Calculated properties

compound	space group	case	method	electron affinity (EA) [eV]	measured
B2 cesium bromide (110) surface	-	film 12.0 angstroms in thickness	HSE06@PBE	1.00	-
orthorhombic Cd₂ZnSeTe₂ (010) surface	#44	film 10.9 angstroms in thickness	PBEsol	4.01	-
CdZnS₂	-	slab model of the (112̄0) surface, approximately 8 Å thick, indexed in the ordered unit cell, with Te on the outermost S sites	PBE+D3(BJ)	3.38	-
gallium nitride (GaN)	-	(101̄0) facet, film 11.2 angstroms in thickness	PBE	4.19	electron affinity = 4.06 eV ((10-10) face, scanning tunnelling spectroscopy in vacuum)
CuPt-type InAlP₂ (112̄0) surface	-	film 8.1 angstroms in thickness	PBE	4.02	-
Ge2CO2	I-4m2	sheet, 2 layers	LDA	6.45	-
trigonal HgZnSSe (112̄0) surface	#156	film 8.1 angstroms in thickness	PBEsol	4.47	-
monoclinic hafnium titanate (HfTiO₄)	#7	(010) facet, film 14.8 angstroms in thickness	PBEsol	4.37	-
rhombohedral InCu₃O₂ (0001) surface	#166	film 9.8 angstroms in thickness	PBE	4.23	-
zinc-blende GaP	F-43m	(110) surface, 17.5 Å film	rSCAN	4.27	electron affinity = 3.45 eV (single crystal, (110) face, cleaved surface, approximate preliminary value, photoemission)
orthorhombic LiInF₄ (010) surface	#60	film 5.9 angstroms in thickness	PBEsol	4.58	-
barium chloride (BaCl₂)	-	slab model of the (110) surface, t ≈ 10 Å, outermost Ba atoms replaced with Ca	HSE06@PBE	1.90	-
matlockite-type SrFBr	P4/nmm	(100) surface, 4.2 Å film	revPBE	2.02	-
monoclinic BiSbTe₃	#10	2D form, 1 ML	PBE+D3(BJ)	4.24	-
orthorhombic zinc silicon nitride (100) surface	-	film 7.9 angstroms in thickness	HSE06	3.11	-
tetragonal Hg₂MgSeTe₂ (100) surface	#119	film 9.2 angstroms in thickness	HSE06	4.27	-